Calculated properties

Crystal & Space group & Case & observed & Functional & Remark & Result \\
\hline
CeHf$_3$Si$_4$ & Pm & uniaxial [100] strain of +1% & - & WC & doubtful & near-Fermi-level density of states (DOS, window half-width ≈ 0.2 eV) 0.676 states/eV per atom \\
Ge2InGaTe5 & P3m1 & -1% biaxial strain in the (0001) plane & - & LDA & doubtful: the k-mesh, or the interpolation on it, may be too coarse & near-Fermi-level density of states (DOS, window half-width ≈ 0.2 eV) 0.374 states/eV per atom \\
VAsO5 & P-1 & +1% biaxial strain in the (001) plane & unstrained VAsO5 (P21/c): volume 11.92 Å³/atom (298 K, diffraction) & vdW-DF2 & - & atomic volume 16.0 Å3/atom \\
Ru2Cr4O11 & C2/m & - & - & PBE+U & - & magnetic moment per atom 0.57 Bohr magnetons per atom \\
PbSi$_3$C$_2$Ge$_2$ & P3m1 & - & - & PBE & doubtful: it includes the strain energy of another functional's geometry & formation energy per atom 0.25 eV per atom \\
Si$_2$CGe & I-42d & - & - & PBE0@PBE & - & calculated smallest direct gap 1.677 eV \\
Mg$_2$CdZnSe$_4$ & Pm & - & - & PBE & - & unit-cell parameter a 6.912 Å; lattice parameter b 4.228 Å; cell length c 7.324 Å; crystal density 4.207 g/cc; average nearest-neighbor distance ⟨d$_{NN}$⟩ 2.551 Å; β (conventional cell) 90.03 ° \\
CdHgSTe & R3m & - & - & LDA & - & calculated bandgap energy 0.00 eV \\